First-principles data

Formula & Space group & System & Theory & Remark & Result & measured \\
\hline
GeSi9 & Cm & -1% strain applied along the [010] axis & DFT (LDA) & - & calculated Eg (direct) 0.817 eV & - \\
Ga2InAs3 & Imm2 & - & rev-vdW-DF2 & - & V/N 25.7 Å³/atom & - \\
Y4AsO4Cl & P2/m & -1% strain applied along the [010] axis & DFT-PBE & doubtful & directionally averaged hole effective mass (harmonic mean) 0.665 mₑ & - \\
SnGe3 & R3m & -1.5% uniaxial strain along [11-20], other dimensions held & DFT-PBEsol & - & D(E) averaged from about 0.2 eV below to about 0.2 eV above EF 0.062 states/eV per atom; E(ε) − E(0) 2.097 meV/atom; σ_uniaxial (tensile > 0) -1.676 GPa & - \\
Li2ZrWO6 & R3 & - & DFT-PBEsol & - & formation energy from the elements -2.62 eV/atom & - \\
2H-AlCuO2 & P6_3/mmc & - & PET-OMAD-S (machine-learned potential) & - & lowest optical-branch frequency at the BZ center (negative for an imaginary mode) 68.76 cm-1 & - \\
Ni3Pt3CoPd & P-4m2 & - & SevenNet-l3i5 (machine-learned potential) & - & V/N 13.2 Å³/atom & - \\
anatase HfO2 & - & - & DFT-PBEsol & - & conduction-band effective mass 0.58 mₑ & - \\
LaPd2P2 & I4/mmm & - & DFT-PBE & - & formation energy from the elements -1.02 eV/atom & - \\
Ga3CoSr2 & P6_3/mmc & - & DFT-PBE & - & lattice constant a 5.912 angstrom; cell parameter along the c axis 8.628 angstrom & - \\
TiLa2O5 & Pnma & -2% strain applied along the [100] axis & DFT-PBE & - & directionally averaged hole effective mass (harmonic mean) 2.544 mₑ; E(ε) − E(0) 2.261 meV/atom; σ_uniaxial (tensile > 0) -2.152 GPa & - \\
Cu2CsCl3 & Cmcm & - & DFT-PBE & - & density ρ 3.544 g/cm^3; mean distance to the closest neighbouring atom 2.542 angstrom; lattice constant a 9.954 angstrom; b 13.13 angstrom; cell parameter along the c axis 5.252 angstrom; average distance from the Cl site to its first coordination shell 2.404 angstrom & a = 9.498, b = 11.887, c = 5.594 Å (diffraction, on the paper's own axes) \\
HfZrCN & R3m & - & DFT-PBE & - & formation energy from the elements -1.48 eV/atom & - \\
NbTiCSi & R3m & at 10 gigapascals & DFT-r2SCAN & - & D(E) averaged from about 0.2 eV below to about 0.2 eV above EF 0.548 states/eV per atom; mean magnitude of the group velocity on the Fermi surface 4.515 10⁵ m/s & - \\
Mo5Ti3N8 & Pmm2 & - & DFT-PBE & - & D(E) averaged from about 0.4 eV below to about 0.4 eV above EF 0.328 states/eV per atom & - \\
Ga2Cu2Se3Te & R3m & - & optB88-vdW & - & D(E) averaged from about 0.2 eV below to about 0.2 eV above EF 0.463 states/eV per atom & - \\
SiC & P6_3mc & -0.8% isotropic strain within the (0001) plane & DFT-PBE & - & V/N 10.3 Å³/atom & unstrained SiC (R3m): volume = 10.33 Å³/atom (diffraction) \\
Ga-I & - & +2.4% strain along [010], no Poisson relaxation & DFT-PBE & - & calculated Eg 0.00 eV & unstrained Ga (Cmce): band gap = 0 eV (a metal, no gap) \\
SnHf3S8 & P-4m2 & - & PET-OMat-S (machine-learned potential) & - & formation energy from the elements -1.03 eV/atom & - \\
MoWN2 & P-3m1 & - & DFT-PBE & - & D(E) averaged from about 0.4 eV below to about 0.4 eV above EF 0.366 states/eV per atom & - \\
HfSe2 & Pa-3 & - & DFT-PBE & - & calculated Eg 0.00 eV & HfSe2 (phase not stated): band gap = 1.13 eV (indirect, bulk) \\
ZnCa5O6 & P-3m1 & - & HSE06@PBE & - & calculated Eg 5.21 eV & - \\
W2NbTaC4 & P2/m & - & PET-OMat-S (machine-learned potential) & - & Hill shear modulus 169.4 GPa; Hill-averaged Young's modulus 433.4 GPa; Poisson's ratio (Hill) 0.279; polycrystalline longitudinal elastic wave velocity vl 6.489 km/s; transverse acoustic velocity vT in polycrystalline form 3.591 km/s; θD from elastic constants 537.3 K & - \\
Mn5MgS3Se3 & P3m1 & -3% isotropic strain within the (10-10) plane & DFT-PBE & - & calculated Eg 0.00 eV & - \\